{"formula": "CrLiO₂", "sg": "Fd3̄m", "xc": "DFT (r2SCAN)", "largest atomic moment [μB]": 2.38, "magnetisation [T]": 0.00, "lead of parallel spins over the best other order [meV per magnetic atom]": -63, "experiment": "CrLiO2 (R-3m): ordered moment = 2.68 μB (for Cr, give or take 0.13)"}
{"formula": "Ca₂SiB₇", "sg": "Pmc2₁", "xc": "DFT (r2SCAN)", "calculated band gap [eV]": 0.00}
{"formula": "AgLiCs₂Cl₆", "sg": "I4/mmm", "xc": "hybrid DFT (HSE06)", "calculated least direct gap [eV]": 1.52}
{"formula": "RuAgO₃", "sg": "R3̄c", "xc": "DFT (r2SCAN)", "density [g/cm³]": 6.71, "energy above competing phases [meV/atom]": -19, "cohesive energy [eV/atom]": 4.34}
{"formula": "ZrH₂Si₂O₅", "sg": "C2", "xc": "r²SCAN+D4", "lowest optical vibration at Γ [cm⁻¹]": 60, "highest vibration at Γ, with the longitudinal shift [cm⁻¹]": 2249}
{"formula": "FeCsO₂", "sg": "Ima2", "xc": "hybrid DFT (HSE06)", "formation energy [eV/atom]": -1.74}
{"formula": "Sc₂BaOF₆", "sg": "P4/mbm", "xc": "DFT (r2SCAN)", "density [g/cm³]": 4.16, "cohesive energy [eV/atom]": 5.84}
{"formula": "Co₂Fe₂H", "sg": "I4/mmm", "xc": "DFT (r2SCAN)", "net magnetic moment [μB/atom]": 1.89}
{"formula": "La3RuO4N2", "sg": "Pc", "xc": "DFT (r2SCAN)", "formation energy [eV/atom]": -2.22}
{"formula": "ReCs₃O₅", "sg": "Cmcm", "xc": "r²SCAN+rVV10", "formation energy [eV/atom]": -2.03}
{"formula": "BiBr3", "sg": "P63/m", "xc": "r²SCAN+D4", "density [g/cm³]": 5.44, "energy above competing phases [meV/atom]": 55, "experiment": "BiBr3 (P21/c): density = 5720 kg/m³, or 5.72 g/cm³ (298 K)"}
{"formula": "TiCaF₅", "sg": "C2/c", "xc": "r²SCAN+U", "volume [Å³/atom]": 14.9, "experiment": "volume = 14.94 Å³/atom (293 K, diffraction)"}
{"formula": "CdAgCsTe₂", "sg": "I4̄m2", "xc": "r²SCAN+rVV10", "formation energy [eV/atom]": -0.72}
{"formula": "LiScTiO4", "sg": "Pmc21", "xc": "DFT (r2SCAN)", "volume [Å³/atom]": 10.7}
{"formula": "Sr2NbMoO6", "sg": "P21/c", "xc": "hybrid DFT (HSE06)", "calculated band gap [eV]": 0.00}
{"formula": "Rb2TlSbI6", "sg": "R3", "xc": "DFT (r2SCAN)", "density [g/cm³]": 4.30, "cohesive energy [eV/atom]": 2.36}
{"formula": "SnHgCs₂S₄", "sg": "Fddd", "xc": "DFT (PBE)", "net magnetic moment [μB/atom]": 0.00}
{"formula": "Tl₂HgS", "sg": "R3̄m", "case": "spin-paired calculation", "xc": "r²SCAN+rVV10", "volume [Å³/atom]": 29.0}
{"formula": "Nb₃MnO₆", "sg": "Immm", "xc": "DFT (PBE)", "formation energy [eV/atom]": -2.19}
{"formula": "Fe₅Li₃O₈", "sg": "C2/m", "xc": "r²SCAN+U", "splitting of the conduction edge between the spins [eV]": 2.66}
{"formula": "AuK₃O₂", "sg": "Ibam", "xc": "DFT (r2SCAN)", "formation energy [eV/atom]": -1.12}
{"formula": "TlGe₂Te₃", "sg": "C2/m", "xc": "HSEsol", "calculated band gap [eV]": 0.59}
{"formula": "BiTe", "sg": "Fm3̄m", "xc": "r²SCAN+rVV10", "formation energy [eV/atom]": -0.07, "experiment": "BiTe (P-3m1): formation enthalpy = -34 kJ/mol (298 K, EMF of concentration cells)"}
{"formula": "NiCo₃", "sg": "P6₃/mmc", "xc": "DFT (PBEsol)", "formation energy [eV/atom]": -0.03}
{"formula": "Sr2HgCd", "sg": "P4/mmm", "xc": "DFT (r2SCAN)", "calculated band gap [eV]": 0.00}
{"formula": "BeCl₂", "sg": "Fdd2", "case": "spin-paired calculation", "xc": "DFT (PBE)", "formation energy [eV/atom]": -1.46, "experiment": "BeCl2 (phase not stated): formation enthalpy = -118.5 kcal/mol (298 K)"}
{"formula": "NiCs₂As₂", "sg": "Ibam", "xc": "DFT (r2SCAN)", "formation energy [eV/atom]": -0.37}
{"formula": "FeMgCsSeS₂", "sg": "Cmcm", "xc": "r²SCAN+rVV10", "calculated least direct gap [eV]": 1.45}
{"formula": "FeLiF₄", "sg": "P2₁/c", "xc": "DFT (r2SCAN)", "volume [Å³/atom]": 10.8}
{"formula": "alpha-ZrNI", "sg": "Pmmn", "xc": "hybrid DFT (HSE06)", "calculated least direct gap [eV]": 2.19, "calculated band gap with spin-orbit coupling [eV]": 2.03}
{"formula": "CrTlICl₂", "sg": "I4/m", "xc": "DFT (PBE)", "formation energy [eV/atom]": -0.87}
{"formula": "Cu₂S", "sg": "C2/c", "xc": "DFT (r2SCAN)", "bulk modulus [GPa]": 61}